Simulation summary

TaMnRhPt in Pmmm, orthorhombic, spins parallel
functional: rMS-RPBEl
maximum atom-resolved spin moment: 3.116 Bohr magnetons

Au₂Co₂TeO₆ in C2/m, monoclinic
functional: OFR2
maximum atom-resolved spin moment: 2.590 Bohr magnetons

TiRhCoGe in R3m, -0.8% biaxial strain in the (0001) plane
functional: r2SCAN meta-GGA
maximum atom-resolved spin moment: 1.551 Bohr magnetons

trirutile Ta₂VO₆, +3% biaxial strain in the (001) plane
functional: SCAN
remark: not the ground state
maximum atom-resolved spin moment: 2.465 Bohr magnetons
median energy of optical transitions: 5.250 eV

ordered MnSe₀.₅Te₀.₅ in Cm, monoclinic
functional: PBE0
maximum atom-resolved spin moment: 4.482 Bohr magnetons

Pb₂FeTaO₆ in Pmm2, orthorhombic, +2% uniaxial strain along [001], other dimensions held
functional: r2SCAN meta-GGA
remark: not the ground state
maximum atom-resolved spin moment: 4.111 Bohr magnetons
experiment: unstrained Pb2FeTaO6 (alloy, R3m): ordered moment = 3.08 μB (for Fe, 10 K, neutron powder diffraction)

Fe₅Ir in Amm2, orthorhombic, +0.75% shear strain between [100] and [001]
functional: r2SCAN meta-GGA
remark: doubtful
maximum atom-resolved spin moment: 2.797 Bohr magnetons

Gd₂Fe₂O₃Se₂ in I4/mmm, tetragonal
functional: HSE06 hybrid DFT
maximum atom-resolved spin moment: 6.869 Bohr magnetons